First-principles data

optB86b-vdW predicts that bcc Ba (+2.4% axial strain along [111] at fixed cross-section) has an electronic density of states near the Fermi level (within about 0.2 eV) of 1.248 states/eV per atom, a ⟨vF⟩ of 3.906 10⁵ m/s, an energy difference ΔE with respect to the unstrained lattice of 2.194 meV/atom and a uniaxial stress (tension positive) of 0.552 GPa.
PBEsol gives zinc blende BeSe (external pressure of 12 GPa) an atomic volume of 15.1 Å³ per atom.
r²SCAN+D3(BJ)-ATM gives TaGaN2 (P3m1) an electronic density of states near the Fermi level (within about 0.2 eV) of 0.409 states/eV per atom, a ⟨vF⟩ of 3.986 10⁵ m/s, a direction-averaged ωp of 3.994 eV, a ħω_p,ab of 3.603 eV, a bare c-axis plasma frequency ωp,c of 4.679 eV and a ρ0λ averaged over transport directions of 13.44 10⁻¹⁶ Ω m².
GW (G0W0@PBE) gives Li3Bi (Fm-3m) (on the lattice of Li3Sb) a calculated band gap of 0.97 eV. In the lab, unstrained Li3Bi (Fm-3m) shows a band gap of 0.7 eV (thermal gap).
PBE0@PBE predicts that In2GaP3 (I-4m2) has a calculated band gap of 2.29 eV.
PBEsol predicts that Ge2Sn (I4_1/amd) has a Debye temperature derived from elastic moduli of 271.9 K.
PBEsol gives wurtzite CdS (P6_3mc) a length of lattice vector a of 4.118 angstrom, a unit cell dimension c of 6.703 angstrom, a calculated density of 4.874 g cm⁻³ and an average nearest-neighbor distance of 2.518 angstrom. Experiment gives CdS (P63mc) a = 4.135, c = 6.749 Å (wurtzite, 298 K) and a density of 4.82 g/cm³ (greenockite, hexagonal).
Tersoff (force field) predicts that wurtzite SiGe (P63mc) (-2.4% biaxial strain in the (0001) plane) has an atomic volume of 20.5 Å³ per atom.
PBE0@PBE predicts that ZnO (+0.8% biaxial strain parallel to (0001)) has a calculated direct band gap of 3.289 eV. When unstrained ZnO (wurtzite, P63mc) is measured, the band gap is 3.37 eV.
PBEsol predicts that 3C-SiC (external pressure of 5 GPa) has a Poisson's ratio (Voigt–Reuss–Hill average) of 0.184, an aggregate compressional wave velocity VP of 12.28 km s⁻¹, a polycrystalline transverse sound velocity of 7.636 km s⁻¹ and a Debye temperature derived from elastic moduli of 1159 K. Experimentally, SiC (3C, F-43m) has a Poisson's ratio of 0.17 (298 K, isotropic aggregate average from single-crystal elastic constants). Experimentally, SiC (3C, F-43m) at ambient pressure has a Debye temperature of 1200 K. Experimentally, SiC (cubic, F-43m) at ambient pressure has a longitudinal speed of sound of 11.2 km/s. Experimentally, SiC (phase not stated) at ambient pressure has a transverse speed of sound of 7.43 km/s (ultrasonic).
PBE+D3(BJ)+SOC predicts that NiAs-type SnCu (P63/mmc) (+1.2% biaxial strain in the (0001) plane) has an electronic density of states near the Fermi level (within about 0.2 eV) of 0.317 states/eV per atom, a ⟨vF⟩ of 11.17 10⁵ m/s, an energy difference ΔE with respect to the unstrained lattice of 3.034 meV/atom and an average in-plane stress (tensile positive) of 2.201 GPa.
PET-OMAD-S (machine-learned potential) predicts that LiF has an aggregate compressional wave velocity VP of 7.730 km s⁻¹, a polycrystalline transverse sound velocity of 4.575 km s⁻¹ and a Debye temperature derived from elastic moduli of 753.9 K. In the lab, it shows a longitudinal speed of sound of 7.16 km/s, a transverse speed of sound of 4.29 km/s (298 K) and a Debye temperature of 701 K (300 K, from elastic constants, elastic origin inferred).
PET-OMat-S (machine-learned potential) gives fluorite-type NbH2 (Fm-3m) (+1.2% [001] uniaxial strain) (remark: without LO-TO splitting) a highest Γ-point phonon frequency of 1286 1/cm.
PBE+D3(BJ) predicts that argutite (GeO2) (+0.5% biaxial strain parallel to (001)) has an atomic volume of 9.8 Å³ per atom. Measurements on unstrained GeO2 (P42/mnm) find a volume of 9.21 Å³/atom (diffraction).
GW (G0W0@PBE) predicts that gamma-CuBr (external pressure of 1 GPa) has a calculated direct band gap of 1.340 eV. In the lab, CuBr (F-43m) at ambient pressure shows a band gap of 3.08 eV.
Stillinger-Weber (force field) predicts that zinc-blende ZnS (F-43m) (-3% uniaxial strain along [001]) has an atomic volume of 19.6 Å³ per atom. Experimentally, unstrained ZnS (F-43m) has a volume of 19.78 Å³/atom (diffraction).